Q: What does evGW@r²SCAN give for CsK2Ag3C6 [C2/m]?
A: The calculated smallest valence-to-conduction band gap at the same k-point is 5.155 eV.

Q: What does hybrid DFT (HSE06) give for Ge2Sn3ZnO6 [P4mm] (at 1 GPa)?
A: The calculated smallest valence-to-conduction band gap at the same k-point is 1.654 eV and the hole conductivity effective mass (directional harmonic mean) is 1.506 m_0.

Task: estimate the hybrid DFT (HSE06) result for cadmium titanate [Pmc21].
Answer: calculated smallest valence-to-conduction band gap at the same k-point 3.822 eV
In the lab, CdTiO3 (Pnma) shows a band gap of 2.8 eV (powder, diffuse reflectance).

Q: What does DD-r²SCANH give for C16H11IO [P1]?
A: The calculated smallest valence-to-conduction band gap at the same k-point is 4.179 eV.

Task: estimate the MS-B86bl result for In3Al2B3P8 [P222] (-1% biaxial strain in the (010) plane).
Answer: calculated smallest valence-to-conduction band gap at the same k-point 0.759 eV

Q: What does PBE0+SOC give for BaPdO3 [P63/mmc]?
A: The calculated smallest valence-to-conduction band gap at the same k-point is 4.185 eV.

Q: What does N12-SX give for gold monosulfide [C2/m]?
A: The calculated smallest valence-to-conduction band gap at the same k-point is 2.055 eV.

Task: estimate the hybrid DFT (HSE06) result for ilmenite cadmium metastannate [R-3] (+1% uniaxial strain along [11-20]).
Answer: calculated smallest valence-to-conduction band gap at the same k-point 2.864 eV, E_strained − E_unstrained 0.735 meV per atom and tension-positive uniaxial stress 1.824 GPa
When unstrained CdSnO3 (ilmenite, R-3) is measured, the band gap is 3.07 eV.

Q: What does hybrid DFT (HSE06) give for Cu2CdSiSe2Te2 [C2]?
A: The calculated smallest valence-to-conduction band gap at the same k-point is 1.324 eV and the optical transition energy (median) is 4.803 eV.

Task: estimate the MS1 result for nitrogen [C2221].
Answer: calculated smallest valence-to-conduction band gap at the same k-point 8.326 eV
In the lab, N2 (Pa-3) shows an optical gap of 8.5 eV (film, 6 K, VUV absorption).

Q: What does PBEsol+D3(BJ) give for C4H5NO4S [P-1] (+1% biaxial strain in the (100) plane)?
A: The calculated smallest valence-to-conduction band gap at the same k-point is 3.648 eV.

Q: What does HSEsol give for In3BP4 [Amm2]?
A: The calculated smallest valence-to-conduction band gap at the same k-point is 0.671 eV and the hole conductivity effective mass (directional harmonic mean) is 0.175 m_0.

Q: What does PBE0 give for ordered Al0.25Ga0.75Te0.75Se0.25 [Cm] (+1% biaxial strain in the (001) plane, other dimensions held)?
A: The calculated smallest valence-to-conduction band gap at the same k-point is 1.982 eV.

Task: estimate the GW (G₀W₀@LDA) result for rock-salt sodium fluoride [Fm-3m].
Answer: calculated smallest valence-to-conduction band gap at the same k-point 11.10 eV
In experiments on it, the band gap is 11.5 eV (approximate value).

Q: What does DFT (PBEsol) give for SiGe [P3m1]?
A: The calculated smallest valence-to-conduction band gap at the same k-point is 0.617 eV.

Q: What does SCAN0 give for BaOsGeO6 [P312] (+3.6% shear strain between [1-100] and [11-20]) (remark: doubtful)?
A: The calculated smallest valence-to-conduction band gap at the same k-point is 2.674 eV.